DFT results

Compound & Space group & Theory & Result & lab value \\
\hline
Ca$_2$ThAs$_2$Br$_2$ & R$\bar{3}$m, rhombohedral & HSE06 hybrid DFT & theoretical minimum vertical gap between the valence and conduction bands 1.88 eV & - \\
Al$_2$CTe & I$\bar{4}$2d, tetragonal & HSE06 hybrid DFT & theoretical minimum vertical gap between the valence and conduction bands 1.38 eV & - \\
SrSnGeO5 & C2/c & HSE06 hybrid DFT & theoretical minimum vertical gap between the valence and conduction bands 4.43 eV; density 5.49 g/cm3; energy relative to competing phases -17 meV/atom & - \\
CsAuO & I4/mmm & HSE06 hybrid DFT & theoretical minimum vertical gap between the valence and conduction bands 2.47 eV & - \\
AgI & P63/mmc & HSE06 hybrid DFT & theoretical minimum vertical gap between the valence and conduction bands 2.09 eV & AgI (wurtzite, P63mc): band gap = 2.8 eV (300 K) \\
vacancy-ordered double perovskite Rb$_2$PtI$_6$ & - & HSE06 hybrid DFT & theoretical minimum vertical gap between the valence and conduction bands 1.06 eV & band gap = 1.33 eV (powder) \\
RbNaZnTe$_2$ & C2/m, monoclinic & HSE06 hybrid DFT & theoretical minimum vertical gap between the valence and conduction bands 2.84 eV & - \\
LiGaH$_4$ & I4$_1$/a, tetragonal & HSE06 hybrid DFT & theoretical minimum vertical gap between the valence and conduction bands 4.89 eV & - \\
Lu(NH$_3$)I$_3$ & Pm, monoclinic & HSE06 hybrid DFT & theoretical minimum vertical gap between the valence and conduction bands 3.16 eV & - \\
Ca3MgTiN4 & P-1 & HSE06 hybrid DFT & theoretical minimum vertical gap between the valence and conduction bands 3.15 eV & - \\
TlPdPS4 & I4/mcm & HSE06 hybrid DFT & theoretical minimum vertical gap between the valence and conduction bands 2.33 eV & - \\
SrAlO(BO$_3$) & Pccn, orthorhombic & DFT (PBEsol) & theoretical minimum vertical gap between the valence and conduction bands 4.75 eV & - \\
Ba$_2$LaNbO$_6$ & P2$_1$/c, monoclinic & HSE06 hybrid DFT & theoretical minimum vertical gap between the valence and conduction bands 4.68 eV & - \\
NbO$_2$Br & Ama2, orthorhombic & HSE06 hybrid DFT & theoretical minimum vertical gap between the valence and conduction bands 2.76 eV & - \\
Rb$_2$KTiOF$_5$ & I4, tetragonal & HSE06 hybrid DFT & theoretical minimum vertical gap between the valence and conduction bands 6.23 eV & - \\
Tl$_4$Ba$_3$S$_5$ & P$\bar{3}$m1, trigonal & HSE06 hybrid DFT & theoretical minimum vertical gap between the valence and conduction bands 1.63 eV & - \\